When ordered Ga0.75Al0.25P0.75As0.25 (space group R3m) (-4.5% biaxial strain in the (11-20) plane) is calculated with GW (G0W0@PBE), the calculated band gap is 1.1 eV.

When O2Ti (phase not stated) is measured, the band gap is 3.2 eV. When O2Ti (space group Fd-3m) is calculated with GGA-PBEsol, the calculated band gap is 3.3 eV.

When O2ScTa (space group Pnnm) (-0.5% biaxial strain in the (100) plane) is calculated with GGA-PBEsol, the calculated band gap is 0.0 eV.

We ran r2SCAN meta-GGA on spinel CdIn2O4 (space group Fd-3m) (+2.25% biaxial strain in the (110) plane) and found that its calculated band gap is 1.2 eV.

When Al2Ga3InSb6 (space group P31m) (+2.4% biaxial strain in the (0001) plane) is calculated with GGA-PBE, the calculated band gap is 0.0 eV.

We ran HSE06 hybrid DFT on a 2D sheet of CdSc2Se4 (on the lattice of MgSc2Se4) and found that its calculated band gap is 2.0 eV.

When CoNiSi4 (space group R-3m) (at 2.5 GPa) is calculated with GGA-PBEsol, the calculated band gap is 0.0 eV.

When ordered Mg0.25Cd0.25Zn0.5Se (space group Cm) is calculated with GGA-PBEsol, the calculated band gap is 1.2 eV.

In the lab, unstrained O2Si (phase not stated) shows a band gap of 9.0 eV (300 K). We ran HSE06@PBE on high quartz (O2Si) (+0.8% biaxial strain in the (0001) plane) and found that its calculated band gap is 7.4 eV.

When AlBIn2O6Zr (space group R3m) (on the lattice of Ag2AlBZrO6) is calculated with r2SCAN meta-GGA, the calculated band gap is 2.0 eV.

When AlB3N4 (space group Pm) is calculated with HSE06@PBE, the calculated band gap is 4.3 eV.

In experiments on ZnTe (P63mc), the band gap is 2.3 eV (nanostructure, micro-photoluminescence of single nanowires at room temperature). We ran HSE06@PBE on wurtzite ZnTe (space group P63mc) (-1% uniaxial strain along [0001]) and found that its calculated band gap is 2.3 eV.

We ran HSE06 hybrid DFT on TiSiO4 (space group Cmmm) (on the lattice of GeSiO4) and found that its calculated band gap is 2.8 eV.

When ordered Sc0.75In0.25N (space group Pm-3m) is calculated with HSE06 hybrid DFT, the calculated band gap is 1.5 eV.

We ran HSE06@PBE on ordered Ge0.5Si0.5O2 (space group Cmmm) (at 8 GPa) and found that its calculated band gap is 5.1 eV.

We ran HSE06 hybrid DFT on Ca2ZrTiO6 (space group P4mm) and found that its calculated band gap is 3.8 eV.

When As2CuI2Ir (space group P2_1/c) (at 2 GPa) is calculated with DFT-LDA, the calculated band gap is 0.0 eV.

We ran SCAN on WRuO4 (space group Cmmm) (at 8 GPa) and found that its calculated band gap is 0.0 eV.

We ran GGA-PBEsol on a 2D sheet of HfMoNbS6 and found that its calculated band gap is 0.0 eV.

We ran GGA-PBEsol on NbCrCSi (space group P4/mmm) and found that its calculated band gap is 0.0 eV.

We ran DFT-LDA on O6ScY3 (space group R3) and found that its calculated band gap is 4.5 eV.

We ran HSE06@PBE on Ga2InP3 (space group P3m1) (-1.5% biaxial strain in the (0001) plane) and found that its calculated band gap is 1.8 eV.

When a 2D sheet of Sb2Te3 is calculated with GGA-PBE, the calculated band gap is 0.7 eV.

We ran LAK on SnPb2SiGe4 (space group Amm2) (+0.75% biaxial strain in the (010) plane) and found that its calculated band gap is 0.0 eV.